Calculated properties

formula & space group & case & method & calculated energy band gap [eV] & measured \\
\hline
InGaAl4N6 & Cm, No. 8 & +0.8% (100) biaxial strain & HSE06@PBE & 3.69 & - \\
CdZnS2 & P63mc & P3m1 order with 50% unlike pairs & r2SCAN & 1.85 & - \\
2H-silicon carbide & #186 & - & HSE06@PBE & 3.20 & band gap 3.2 eV (2H) \\
PdTaNbS6 & - & sheet, +3% uniaxial strain along a shortest lattice vector & PBE & 0.00 & - \\
ScPb$_2$NbO$_6$ & #25 & - & PBEsol & 2.32 & ScPb2NbO6 (alloy, Pm-3m): band gap 3.2 eV (optical absorption edge) \\
MnNiBr$_4$ & #125 & - & PBEsol & 0.00 & - \\
AlBNP & #156 & - & PBEsol & 1.13 & - \\
Mo3Si & Fm-3m & on the lattice of Fe3Si & PBEsol & 0.00 & unstrained Mo3Si (Pm-3n): band gap 0 eV (a metal, no gap) \\